We ran PBEsol on monoclinic CsMgAuSeS in C2/m and found that its static relative permittivity is 10.2.
When BaZnCd in C2/m is calculated with HSE06, the calculated E_gap is 0.00 eV.
We ran PET-MAD-S 1.6 (machine-learned potential) on monoclinic ordered Mg0.25Cd0.25Hg0.5Se in Pm (remark: without LO-TO splitting) and found that its ω_max(Γ) is 274 cm⁻¹.
We ran MACE-MPA-0+D3(BJ) (machine-learned potential) on rhombohedral ordered Mg0.4Zn0.6S0.2Te0.8 in R3m (remark: without LO-TO splitting) and found that its ω_max(Γ) is 343 cm⁻¹.
We ran LDA on monoclinic TiNbCo10 in C2/m and found that its net magnetic moment μ is 0.80 μB/atom.
We ran SevenNet-l3i5 (machine-learned potential) on trigonal MgAs2O6 in P-31m and found that its elastic stiffness constant C44 is 48.60 GPa, its isotropic Poisson ratio (VRH) is 0.273, its longitudinal sound velocity vl (polycrystalline) is 6.905 km/s, its aggregate shear-wave velocity VS is 3.859 km/s and its Debye temperature derived from elastic moduli is 584.6 K.
When tetragonal GaAs (gallium arsenide) in I4mm is calculated with r2SCAN (remark: without LO-TO splitting), the ω_max(Γ) is 234 cm⁻¹. Measurements on GaAs (F-43m) find a highest zone-centre phonon of 269 cm⁻¹ (far-infrared ellipsometry).
When hexagonal CsNaTe in P-6m2 is calculated with PBEsol, the elastic stiffness constant C13 is 5.32 GPa, the elastic stiffness constant C33 is 20.04 GPa, the elastic stiffness constant C44 is 5.90 GPa, the isotropic Poisson ratio (VRH) is 0.275, the longitudinal sound velocity vl (polycrystalline) is 2.570 km/s and the aggregate shear-wave velocity VS is 1.431 km/s.